First-principles data

YPd2(110) surface in Fd-3m, cubic / DFT (r2SCAN) / work function 3.78 eV
CaNiAs2(131) surface in Cmcm, orthorhombic, no spin / DFT (r2SCAN) / work function 4.05 eV
Nb6HgAl in P4/nmm, tetragonal / DFT (r2SCAN) / volume 18.1 Å³ per atom
LiTaB3 in P6/mmm, hexagonal / DFT (r2SCAN) / formation energy -0.56 eV per atom
YAgO2 in P6_3/mmc, hexagonal / hybrid DFT (HSE06) / computed least direct gap 4.35 eV / computed band gap with spin-orbit coupling 3.83 eV
Zr6Ru6OsAl(8-3-52) surface in R-3, rhombohedral / DFT (r2SCAN) / work function 3.57 eV
SrTi3SiN2 in P4/nmm / DFT (r2SCAN) / density 4.33 g/cm³ / energy above competing phases 71 meV/atom / cohesive energy 5.63 eV/atom / states at Fermi level 0.61 per eV per atom
CuMnO2 in Cmcm, orthorhombic / r2SCAN+U / largest atomic moment 3.38 μB / magnetisation 0.00 T / lead of parallel spins over the best other order -32 meV per magnetic atom; vs measured: CuMnO2 (triclinic, magnetically ordered, P-1): ordered moment 3.05 μB (powder, for Mn, earlier neutron diffraction)
Tl2HfO3 in P2_1/m, monoclinic / DFT (r2SCAN) / density 8.41 g/cm³ / energy above competing phases 63 meV/atom / cohesive energy 5.35 eV/atom
Fe7Co in Im-3m, cubic, single copper impurity atom / DFT (r2SCAN) / heat of solution of Cu 0.33 eV / heat of solution of Cu at saturation 0.33 eV / change of volume by one atom of Cu 1.8 Å³ / excess of the heat at saturation over that from the element 0.00 eV
La4Ge3 in I-43d, (332) surface / r2SCAN+rVV10 / surface energy 1.20 J/m²
K2PdSb2(010) surface in Cmcm, orthorhombic / DFT (r2SCAN) / surface energy 0.21 J/m²
Rh5Bi8(111) surface in P-1, triclinic / r2SCAN+rVV10 / surface energy 0.81 J/m²
Co2AlSb in P4/mmm, tetragonal / DFT (r2SCAN) / density 6.53 g/cm³ / cohesive energy 3.93 eV/atom / states at Fermi level 0.376 per eV per atom
tetragonal double perovskite Sr2GaSbO6 / r2SCAN+rVV10 / magnetic moment 0.00 μB per atom
HgAlSiO4(OH) in Pnma, orthorhombic / DFT (r2SCAN) / volume 9.8 Å³ per atom
Sc3Ge6SbTe12 in P-1, triclinic / DFT (r2SCAN) / electronic permittivity by r2SCAN 21.56
TaSe2 (tantalum diselenide) in Ama2, orthorhombic / r2SCAN+D4 / volume 23.5 Å³ per atom; vs measured: TaSe2 (P63/mmc): volume 21.75 Å³/atom (diffraction)
Zr2TaC3 in P-3m1, trigonal / DFT (r2SCAN) / shear modulus 200 GPa / Young's modulus 479 GPa
K2PbSnCl6 in P21/c, (012) surface / r2SCAN+rVV10 / surface energy 0.25 J/m²
pyrochlore yttrium pyrogermanate / hybrid DFT (HSE06) / magnetic moment 0.00 μB per atom
Bi2Ge3Te6 in P6_3mc, hexagonal / optB86b-vdW / formation energy -0.12 eV per atom; vs measured: Bi2Ge3Te6 (R-3m): formation enthalpy -266.9 kJ/mol, or -0.2515 eV/atom (powder, 298 K, EMF of concentration cells)
DyOBr in P4/nmm / DFT (r2SCAN) / shear modulus 24 GPa / Young's modulus 57 GPa
Ba2Pb2As2O in R-3m, rhombohedral / vdW-DF3-opt2 / step in the vacuum level across a free layer 0.00 eV
Tm2Fe2Br in P6_3/mmc, hexagonal / DFT (r2SCAN) / density 8.46 g/cm³ / energy above competing phases 34 meV/atom / states at Fermi level 0.32 per eV per atom
CuW8N12 in P312, trigonal / DFT (r2SCAN) / density 12.74 g/cm³ / energy above competing phases 102 meV/atom / cohesive energy 6.39 eV/atom / states at Fermi level 0.03 per eV per atom
CaInN in Cmcm, orthorhombic, neutral nitrogen monovacancy, N-rich / r2SCAN+rVV10 / formation energy 2.13 eV
Mo3ReSi8 in Pmn21 / DFT (r2SCAN) / shear modulus 153 GPa / Young's modulus 369 GPa
BeHfTe in Cmcm, orthorhombic / r2SCAN+rVV10 / magnetic moment 0.00 μB per atom
La2Th3O in C2/m, monoclinic / DFT (r2SCAN) / computed band gap 0.00 eV
CaBe2Al2N4 in P4/m, tetragonal / DFT (r2SCAN) / magnetic moment 0.00 μB per atom
CuZr2N2S2 in P2/m, monoclinic / DFT-PBEsol / magnetic moment 0.00 μB per atom